DFT results

## Ca2Pt (Fm-3m)
PBEsol results
average volume per atom: 27 Å³/atom

## C4H6N4O3S2 (P-1), biaxially strained by -1.5% in the (100) plane
r2SCAN+D3(BJ) results
average volume per atom: 10 Å³/atom
lab value: unstrained C4H6N4O3S2 (P-1): volume = 10.81 Å³/atom (100 K, diffraction)

## Ba2GaNbO6 (Fm-3m)
vdW-DF-C09 results
average volume per atom: 13 Å³/atom

## Cu3PTe4 (I-42m)
SOGGA results
average volume per atom: 25 Å³/atom

## Ga3BP4 (I-42m), I-42m atomic arrangement
PET-OMAD-S (machine-learned potential) results
average volume per atom: 18 Å³/atom

## Ta2CoZn (P4/mmm)
rMS-RPBEl results
average volume per atom: 15 Å³/atom

## Mg2HfGeO6 (R3), R3 order with 100% unlike pairs
PBEsol results
average volume per atom: 10 Å³/atom

## VRu2MoN4 (P3m1)
PET-OMat-S (machine-learned potential) results
average volume per atom: 10 Å³/atom

## Ag5Pd5Sn2 (Pmmm), Pmmm-ordered, unlike-pair fraction 33%
PBEsol results
average volume per atom: 16 Å³/atom

## In2AsP (Pmn2_1)
PBEsol results
average volume per atom: 27 Å³/atom

## Al9Tl3N2 (P-3m1)
HSEsol results
average volume per atom: 18 Å³/atom

## InAl3Sb3As (P3m1), biaxially strained by -1% in the (11-20) plane
r2SCAN results
average volume per atom: 29 Å³/atom

## VCdBr4 (C2/m), ferromagnetic alignment
r2SCAN+D3(BJ) results
average volume per atom: 27 Å³/atom

## K2NaGeOF5 (I4mm)
SevenNet-l3i5 (machine-learned potential) results
average volume per atom: 15 Å³/atom

## La2InO2 (I4/mmm), -1.6% biaxial strain in the (001) plane
PBEsol results
average volume per atom: 23 Å³/atom

## Cs2NbI6 (Fm-3m), biaxially strained by -1.2% in the (110) plane
PBEsol results
average volume per atom: 40 Å³/atom

## In2B2PSb3 (P-4m2)
N12 results
average volume per atom: 23 Å³/atom

## B8 MgTe
PBEsol results
average volume per atom: 26 Å³/atom
lab value: MgTe (P63mc): volume = 32.42 Å³/atom (diffraction)

## Ni3PdInBi (P-6m2)
r2SCAN results
average volume per atom: 15 Å³/atom

## GeSiO4 (C222_1), biaxially strained by +1.5% in the (010) plane
PBEsol results
average volume per atom: 15 Å³/atom

## V3SbRh12 (Im-3m)
r2SCAN results
average volume per atom: 14 Å³/atom

## NbAu6Ag (C2/m), -1.2% strain applied along the [001] axis
PBEsol results
average volume per atom: 17 Å³/atom

## Li3SbS4 (I4/mmm), at 3 GPa
PBEsol results
average volume per atom: 16 Å³/atom

## SrCa3Ir2Ag2N2 (Cmmm)
PBEsol results
average volume per atom: 19 Å³/atom